Calculated properties

## NiPtAg₁₂ [P-1]
EAM (force field) results
remark: without LO-TO splitting
ω_max(Γ): 191 1/cm

## Ag₂CdGeSe₃Te [Cm], +1% uniaxial strain along [100]
SOGGA results
volume: 26.7 A^3/atom

## TlAlPo₂ [I4/mcm], +4.5% biaxial strain in the (001) plane
HSE06 results
calculated electronic band gap: 0.41 eV

## CO2 [Pbcn], at 4 GPa
LDA results
volume: 10.2 A^3/atom
experiment: CO2 (Pa-3) at ambient pressure: volume = 14.82 Å³/atom (150 K, diffraction)

## CaPbSeO6 [P312]
HSE06 results
calculated smallest direct gap: 3.402 eV

## Fe₄PdAl₅ [P4/mmm]
MACE-MPA-0 (machine-learned potential) results
frequency of the lowest Γ-point optical mode (negative values denote imaginary frequencies): 87.51 1/cm

## Ba₂PbTe₃ [P-3m1], +2% biaxial strain in the (0001) plane, other dimensions held
TPSS results
hole effective mass m_h* harmonically averaged over directions: 1.167 m_0

## Ba₅As₂OSe [P4/mmm]
PBEsol results
calculated smallest direct gap: 0.520 eV